{"formula": "Sn3SiS4Se4", "sg": "P2/m", "case": "ε_biax = -0.75% in the (100) plane", "xc": "r²SCAN+D3(BJ)", "mean electron effective mass [m_e]": 0.38}
{"formula": "Cu2ZnSiS2Se2", "sg": "P1", "xc": "DFT (r2SCAN)", "mean electron effective mass [m_e]": 0.19}
{"formula": "Cd4Mg3ZnS2Te6", "sg": "Cm", "case": "strained +3% in shear between [010] and [100]", "xc": "vdW-DF-C09", "mean electron effective mass [m_e]": 0.12}
{"formula": "Mg3WN4", "sg": "C2/m", "case": "ε_biax = -0.5% in the (001) plane", "xc": "mTASK", "mean electron effective mass [m_e]": 1.31}
{"formula": "Bi2O2Se", "sg": "I4/mmm", "case": "+1.5% uniaxial strain along [100], other dimensions held", "xc": "LAK", "remark": "doubtful: the result may have an error that comes from the set-up or the analysis", "mean electron effective mass [m_e]": 0.19, "experiment": "unstrained Bi2O2Se (body-centred tetragonal, I4/mmm): electron mass 0.14 m_e (single crystal, in the basal plane, 10 K, ARPES)"}
{"formula": "H4GeNI3", "sg": "R3", "xc": "rev-vdW-DF2", "remark": "doubtful: it relaxed to a cell whose proportions differ from the given one's by over 8%", "mean electron effective mass [m_e]": 0.30}
{"formula": "BaPtO3", "sg": "P6_3/mmc", "xc": "DFT (r2SCAN)", "mean electron effective mass [m_e]": 0.95}
{"formula": "Lu2Se3", "sg": "R-3", "case": "same cell size and shape as Sc2Se3", "xc": "DFT-PBEsol", "mean electron effective mass [m_e]": 0.41}
{"formula": "C18H15NO2", "sg": "P2_1", "xc": "rVV10", "remark": "doubtful: the cell isn't fully relaxed", "mean electron effective mass [m_e]": 2.60}
{"formula": "Ba3SSe2", "sg": "Immm", "case": "strained +1.5% in shear between [001] and [100]", "xc": "DFT-PBEsol", "remark": "doubtful", "mean electron effective mass [m_e]": 0.41}
{"formula": "PSF3", "sg": "Pmn21", "case": "at 2 GPa", "xc": "vdW-DF-cx", "mean electron effective mass [m_e]": 1.73}
{"formula": "CaBi2TiO6", "sg": "R3", "case": "at p = 16 GPa", "xc": "DFT-PBEsol", "mean electron effective mass [m_e]": 0.99}
{"formula": "GeBr4", "sg": "C2/c", "case": "at p = 8 GPa", "xc": "HSE06+D3", "mean electron effective mass [m_e]": 0.97}
{"formula": "BeZn2Se2Te", "sg": "P3m1", "xc": "PBEsol+SOC", "mean electron effective mass [m_e]": 0.12}
{"formula": "C10H4N2S2", "sg": "P-1", "case": "(010)-plane biaxial strain: +1%, cell clamped out of plane", "xc": "HSE06+D3", "remark": "doubtful", "mean electron effective mass [m_e]": 2.41}
{"formula": "KBi2NbS6", "sg": "C2/m", "xc": "DFT (r2SCAN)", "mean electron effective mass [m_e]": 1.16}
{"formula": "tetragonal SrHfO3", "sg": "I4/mcm", "case": "+1.5% axial strain along [110] at fixed cross-section", "xc": "SCAN+rVV10", "mean electron effective mass [m_e]": 0.60}
{"formula": "GaAl3P3Bi", "sg": "R3m", "xc": "TASK", "mean electron effective mass [m_e]": 0.27}
{"formula": "BaCaHf2O6", "sg": "Fm-3m", "xc": "DFT (r2SCAN)", "mean electron effective mass [m_e]": 0.51}
{"formula": "Ag3VTe4", "sg": "P-43m", "xc": "DFT (r2SCAN)", "remark": "doubtful", "mean electron effective mass [m_e]": 3.16}
{"formula": "GaAl5SbAs5", "sg": "Pmm2", "xc": "hybrid DFT (HSE06)", "remark": "doubtful", "mean electron effective mass [m_e]": 0.29}
{"formula": "Li4CdN2", "sg": "C2/m", "case": "ε_biax = -1.2% in the (0001) plane", "xc": "DFT (LDA)", "remark": "doubtful", "mean electron effective mass [m_e]": 0.61}
{"formula": "C14H14PtO16", "sg": "P-1", "xc": "OFR2", "mean electron effective mass [m_e]": 1.85}
{"formula": "KTlZn2P2", "sg": "P-3m1", "xc": "DFT-PBEsol", "mean electron effective mass [m_e]": 0.31}
{"formula": "C4H9N5", "sg": "C2/c", "case": "ε_biax = -1% in the (001) plane", "xc": "SG4", "mean electron effective mass [m_e]": 4.53}
{"formula": "Zn2Cd3SeTe4", "sg": "Cm", "xc": "DFT-PBEsol", "mean electron effective mass [m_e]": 0.06}
{"formula": "Sc2Si4O11", "sg": "P-1", "case": "at p = 6 GPa", "xc": "MGGAC", "mean electron effective mass [m_e]": 1.20}
{"formula": "Sn2HgZnS4", "sg": "R3m", "xc": "DFT-PBEsol", "mean electron effective mass [m_e]": 0.71}
{"formula": "C2H8AtN", "sg": "C2/m", "xc": "r²SCAN+D3(BJ)", "mean electron effective mass [m_e]": 0.69}
{"formula": "CsCdCoH6", "sg": "P312", "xc": "MN12-L", "mean electron effective mass [m_e]": 0.68}
{"formula": "Sr2ZrO2Te2", "sg": "I4/mmm", "xc": "DFT (r2SCAN)", "remark": "doubtful", "mean electron effective mass [m_e]": 0.55}
{"formula": "LiLa2TaO6", "sg": "P2_1/c", "case": "at p = 6 GPa", "xc": "hybrid DFT (HSE06)", "mean electron effective mass [m_e]": 1.00}